* zinc-blende indium nitride, +2% [111] uniaxial strain: PBEsol energy relative to the unstrained cell 3.688 meV/atom, uniaxial stress, positive in tension 4.097 GPa
* LiSb2 in Cmcm: PBEsol volume 23.6 Å³ per atom
* delta-titanium nitride: r²SCAN density of states within about 0.2 eV of the Fermi level 0.408 states/eV per atom, mean Fermi velocity 7.279 10⁵ m/s
* Ba<sub>3</sub>Mn<sub>2</sub>O<sub>8</sub> (barium manganate(V)) in R-3m: PBEsol lattice constant a 5.659 Å, lattice constant c 21.25 Å, density 5.495 g/cm³, mean distance to the nearest neighbour 1.906 Å; vs expt.: a = 5.711, c = 21.444 Å (295 K, diffraction), density = 5.25 g/cm³
* wurtzite mercury telluride, starting prototype: wurtzite: Stillinger-Weber (force field) volume 33.7 Å³ per atom; vs expt.: HgTe (F-43m): volume = 33.85 Å³/atom (diffraction)
* GeSi7C8 in P3m1: PET-OMAD-S (machine-learned potential) formation energy -0.18 eV per atom
* Zn2SeTe in P-6m2: WC volume 20.6 Å³ per atom
* AlGaNP in Pmc2<sub>1</sub>: r²SCAN calculated band gap 0.54 eV